At the MACE-MPA-0 (machine-learned potential) level, a neutral Al vacancy (site 1 of 3) in GaAl3O6 (space group Cm) (30-atom cell, from the pure elements) shows an E_f of 12.24 eV.

At the DFT (PBEsol) level, ordered Sn0.25Ge0.125Si0.625 (space group P1) shows an average volume per atom of 23.6 A^3/atom.

At the DFT (PBE) level, the point defect P_Se in ordered CdS0.5Se0.5 (space group P3m1) (1 of 9 replaced) (remark: doubtful: it includes the strain energy of another functional's geometry) shows a ΔE_sub of 2.06 eV.

At the DFT (PBE) level, the (100) antiferrodistortive SrTiO3 surface (t_film = 5.6 Å) shows an ionization potential of 5.45 eV. As measured, SrTiO3 (cubic perovskite, Pm-3m) has an ionisation energy of 7.5 eV ((001) face, photoelectron spectroscopy).

At the RPBE level, a (010) film of ordered Cs0.5Rb0.5AuSe (ca. 11 Å thick, in the ordered crystal's own setting) shows a computed minimum direct band gap of 1.611 eV.

At the DFT (PBE) level, ordered PdGe0.5Si0.5 (space group P2_1/m) shows a density of states N(E) averaged over approximately E_F ± 0.4 eV of 0.268 states/eV per atom.

According to PBE+D3(BJ), the (100) RbGeCl3 surface (space group P2_1/m) (t_film = 21.9 Å) has an E_vac − E_CBM of 1.91 eV.

At the DFT (PBEsol) level, the (10-11) HfFe6Ge6 surface (space group P6/mmm) (t_film = 7.5 Å) (remark: not the ground state) shows a surface energy of 1.72 J/m2.

According to MACE-MPA-0 (machine-learned potential), TiSnO4 (space group Pmn2_1) has an average volume per atom of 11.6 A^3/atom.

According to MACE-MPA-0 (machine-learned potential), the (100) CuAl6 surface (space group C2/m) (t_film = 16.8 Å) has a surface energy of 0.81 J/m2.

At the DFT (PBEsol) level, the (10-10) ε-TaN surface (space group P-62m) (t_film = 15.0 Å) shows an average nearest-neighbor distance of 2.034 Å, a z_max − z_min of the slab's atomic positions of 13.44 Å and a minimum interatomic distance of 1.918 Å.

At the PET-OMAD-S (machine-learned potential) level, YGaSc3InN6 (space group Cm) shows a shear sound speed (polycrystalline) of 4.046 km s⁻¹ and a Θ_D (elastic) of 590.5 K.

According to AM05, the neutral point defect Cu_i in KMgP (space group Cmme) (-4.5% biaxial strain in the (110) plane of the ordered structure, 24-atom supercell, referenced to the pure elements) (remark: doubtful: it includes the strain energy of another functional's geometry) has an E_f of 3.02 eV.

According to r2SCAN meta-GGA, a neutral N vacancy (next to 4 Mo and 2 Ti) in TiMoN2 (space group Pmm2) (32-atom cell) has an average outward breathing displacement of the defect's nearest neighbours of 0.016 Å and a displacement d_max of the most displaced host atom of 0.041 Å.

According to PET-MAD-S 1.6 (machine-learned potential), the (001) CaZnF4 surface (space group I4_1/a) (t_film = 5.6 Å) has a surface energy of 0.61 J/m2.

At the PET-MAD-S 1.6 (machine-learned potential) level, ordered Si0.5Ge0.5 (space group C2/m) shows an average volume per atom of 21.4 A^3/atom.

At the WC level, the (110) BeNi surface (space group Pm-3m) (t_film = 7.3 Å) (remark: doubtful: it includes the strain energy of another functional's geometry) shows a surface energy of 2.59 J/m2.

At the PBE+D3 level, the (001) FeB-type LaSi surface (t_film = 5.9 Å) shows a density of states N(E) averaged over approximately E_F ± 0.2 eV of 0.819 states/eV per atom.

At the DFT (PBE) level, the (11-20) ScZnInO4 surface (space group R3m) (t_film = 3.4 Å) shows a surface energy of 0.79 J/m2.

According to r2SCAN meta-GGA, Pb substituting for Al (next to 8 Al and 4 Ta) in TiTaAl6 (space group P4/mmm) (1 in 24) has a density of states N(E) averaged over approximately E_F ± 0.4 eV of 0.280 states/eV per atom.

According to GFN1-xTB (tight binding), ordered Sn0.125Si0.375Ge0.5 (space group P3m1) has a computed E_LUMO − E_HOMO of 0.000 eV.

At the r2SCAN meta-GGA level, D023-ZrGa3 (space group I4/mmm) shows a density of states N(E) averaged over approximately E_F ± 0.2 eV of 0.234 states/eV per atom.

At the HSE06@PBE level, the (001) GaAlS3 surface (space group C2/m) (t_film = 13.8 Å) shows an ionization potential of 7.18 eV.

According to r2SCAN+rVV10, the neutral point defect O_i in alpha-Li2O (lithium-rich, 48 atoms/cell) (remark: doubtful: it includes the strain energy of another functional's geometry) has an E_f of 7.42 eV.